Cs2TeO2F4 [I4/mmm]
functional: DD-r²SCANH
theoretical lowest direct band-gap energy E_dir: 8.213 eV

PdMnN2 [I-42d], constrained to the MnNiN2 lattice
functional: r2SCAN
average nearest-neighbor distance: 1.785 Å
average Pd-site bond length (4 nearest neighbors): 1.999 Å

CsBi4Te6 [C2/m], +2% biaxial strain in the (100) plane
functional: HSE06
cell volume per atom: 39 A^3/atom
experiment: unstrained CsBi4Te6 (C2/m): volume = 36.49 Å³/atom (293 K, diffraction)

C13H10N4O5 [C2], under 1 GPa
functional: rVV10
cell volume per atom: 9 A^3/atom
experiment: C13H10N4O5 (C2) at ambient pressure: volume = 9.89 Å³/atom (120 K, diffraction)

Sn2NiBa [Cmcm]
functional: HSE06
compression modulus: 58 GPa

HfZr2TiN4 [C2]
functional: HSEsol
DOS near EF (about ±0.4 eV): 0.294 states/eV per atom

Cu2LuO4 [I4_1/a], uniaxially strained by +1% along [001]
functional: SevenNet-l3i5 (machine-learned potential)
cell volume per atom: 11 A^3/atom

Co2VSi3 [R3m]
functional: vdW-DF2
DOS near EF (about ±0.2 eV): 0.479 states/eV per atom

Ga2Ir2Ge [P-3m1]
functional: r2SCAN
cell volume per atom: 16 A^3/atom

Bi3InAu2 [Amm2]
functional: SOGGA
DOS near EF (about ±0.2 eV): 0.504 states/eV per atom

Mg3IrO6 [R-3], -2% biaxial strain in the (0001) plane
functional: r2SCAN
DOS near EF (about ±0.4 eV): 0.619 states/eV per atom
strain-induced change in total energy: 6.996 meV/atom
mean biaxial stress (tension positive): -5.072 GPa

VNbHfTe6 [P3m1]
functional: HSE06
highest spin magnetic moment among all atomic sites: 1.919 μB